Computed values

Within PET-OMat-S (machine-learned potential), Nb4Co4SiGe3 (P-43m) is found to have a bulk modulus of 181 GPa.

HgIn4Bi4Te (R3m) was studied in DFT-r2SCAN, where its volume equals 38 Å³/atom.

Within HSE06+D3, orthorhombic C7H9N (Fdd2) (under 1.5 GPa pressure) is found to have a calculated smallest direct gap of 5.303 eV.

monoclinic Zr4N5 (C2/m) was studied in MACE-MPA-0 (machine-learned potential), where its shear modulus (Hill average) equals 105.3 GPa, its Young's modulus (Hill average) equals 267.6 GPa, its Poisson's ratio (Hill average) equals 0.271, its longitudinal speed of sound in a polycrystal equals 7.461 km/s, its transverse speed of sound in a polycrystal equals 4.182 km/s and its elastic Debye temperature equals 584.4 K.

Within DFT-r2SCAN, V3Fe (Pm-3n) is found to have a volume of 12 Å³/atom.

orthorhombic Cu2CoSnS4 (Fmm2) (uniaxial [010] strain of -3%) was studied in DFT-PBEsol, where its net magnetic moment equals 0.0 μB/atom.

Within DFT-r2SCAN, orthorhombic VPd5 (Cmmm) is found to have a longest distance from V to its first shell of neighbours of 2.752 Å.

Within DFT-r2SCAN, orthorhombic Hf2Zr2CrN5 (Immm) (spin-unpolarized) is found to have a density of states within about 0.4 eV of the Fermi level of 0.487 states/eV per atom and an energy relative to the ferromagnetic start of 1074 meV per Cr atom.

rhombohedral ZnIrBr6 (R-3) was studied in SevenNet-l3i5 (machine-learned potential), where its formation energy equals -0.4 eV/atom.

triclinic NbWB2 (P1) (P1-ordered, unlike-pair fraction 55%) was studied in PET-OMAD-S (machine-learned potential), where its energy relative to the Amm2 order equals 4.766 meV/atom.

Within PET-MAD-S 1.6 (machine-learned potential), GeSi5C6 (P-4m2) is found to have a volume of 11 Å³/atom.

Mg2PN3 (Cmc21) (-0.75% uniaxial strain along [001]) was studied in DFT-HSE06, where its volume equals 11 Å³/atom. Experimentally, unstrained Mg2PN3 (Cmc21) has a volume of 10.87 Å³/atom (diffraction).